First-principles data

Calculations on tetragonal silver aluminum telluride (AgAlTe₂) (P4̄m2) with r2SCAN meta-GGA yield a formation energy of -0.41 eV atom⁻¹.
With PET-MAD-S 1.6 (machine-learned potential), we obtain for BaSn2F6 (Immm) a softest optical mode frequency at q = 0 (negative if unstable) of -96.53 1/cm.
With PET-OMAD-S (machine-learned potential), we obtain for tetragonal ordered NaIn₀.₅Ga₀.₅S₂ (I4̄) a C44 of 16.94 GPa, a Hill-averaged Poisson ratio of 0.371, a longitudinal acoustic velocity (polycrystalline average) of 3.754 km/s, a transverse sound velocity v_t of the polycrystalline aggregate of 1.698 km/s and a θ_D^el of 196.4 K.
With r2SCAN meta-GGA, we obtain for rhombohedral ordered Cs₁.₅Li₁.₅P (R3̄m) a formation energy of -0.56 eV atom⁻¹.
Calculations on orthorhombic yttrium carbide (Y₃C) (Immm) with GGA-PBEsol yield a formation energy of -0.19 eV atom⁻¹.
Calculations on hexagonal Si₂CGe (P6₃mc) (under biaxial strain of -1.5% in the (0001) plane) with LDA+SOC yield an electronic density of states near the Fermi level (within about 0.2 eV) of 0.208 states/eV per atom.
With HSE06 hybrid DFT, we obtain for HgGa4Sb4S (R3m) an average electron effective mass of 0.04 m0.
With r2SCAN+rVV10, we obtain for orthorhombic TeO₂ (Fdd2) (under biaxial strain of +1% in the (001) plane) a strain energy of 0.984 meV atom⁻¹ and an average in-plane stress (tensile positive) of 1.231 GPa.
Calculations on cubic intermetallic CuZnBi (F4̄3m) with GGA-PBEsol yield a volume per atom of 19.7 Å³ per atom.
Calculations on NiSiO3 (R-3) with r2SCAN meta-GGA yield a calculated E_gap of 2.59 eV.
With rVV10, we obtain for monoclinic ordered Hf₀.₅Zr₀.₅S₁.₅Se₀.₅ (Pm) a softest optical mode frequency at q = 0 (negative if unstable) of 58.99 1/cm.
Calculations on rhombohedral H₆O₂ICl (R3m) (under biaxial strain of -1% in the (0001) plane) with rVV10 yield a volume per atom of 13.8 Å³ per atom.
With HSE06 hybrid DFT, we obtain for half-Heusler TiIrAs (F4̄3m) (4 GPa) a volume per atom of 16.6 Å³ per atom.
With BEEF-vdW, we obtain for rhombohedral vanadium lead oxide (VPbO₂) (R3̄m) (under uniaxial strain of +1% in the [112̄0] direction) a volume per atom of 15.1 Å³ per atom.
Calculations on tetragonal iron palladium phosphide (FePdP) (P4/nmm) with GGA-PBEsol yield a softest optical mode frequency at q = 0 (negative if unstable) of 75.43 1/cm.
With r2SCAN+SOC, we obtain for triclinic Mg₂Zn₄Se₃S₂Te (P1) an average electron effective mass of 0.17 m0.
Calculations on hexagonal ordered NaBeP₀.₅As₀.₅ (P6̄m2) with N12 yield a static ε_r of 11.7.
With MACE-MPA-0+D3(BJ) (machine-learned potential), we obtain for Cs2SnSe3 (Cmcm) a volume per atom of 37.8 Å³ per atom. As measured, Cs2SnSe3 (C2/m) has a volume of 41.20 Å³/atom (diffraction).
With HSE06 hybrid DFT, we obtain for delafossite AgAlO₂ (R3̄m) (remark: doubtful: it includes the strain energy of another functional's geometry) a formation energy of -2.07 eV atom⁻¹.
Calculations on gallium nitride (GaN) (under biaxial strain of +1% in the (112̄0) plane) with BEEF-vdW yield a calculated E_gap of 1.55 eV. As measured, unstrained GaN (2H, P63mc) has a band gap of 3.39 eV (300 K).
Calculations on monoclinic Zn₄SbPN₆ (Cm) with MACE-MPA-0 (machine-learned potential) yield a softest optical mode frequency at q = 0 (negative if unstable) of 109.2 1/cm.
Calculations on tetragonal sodium copper tantalum sulfide (Na₂CuTaS₄) (I4̄2m) with HSE06 hybrid DFT (remark: without LO-TO splitting) yield a maximum zone-center phonon frequency (no LO-TO splitting) of 434 1/cm.
Calculations on HfZrLi2 (P4mm) (on the lattice of HfZrAg2) with TASK yield an electronic density of states near the Fermi level (within about 0.2 eV) of 0.593 states/eV per atom and a mean magnitude of the group velocity on the Fermi surface of 4.229 10⁵ m/s.
Calculations on Ca2AgMg (Amm2) with HSE06 hybrid DFT yield a transverse sound velocity v_t of the polycrystalline aggregate of 1.795 km/s and a θ_D^el of 191.9 K.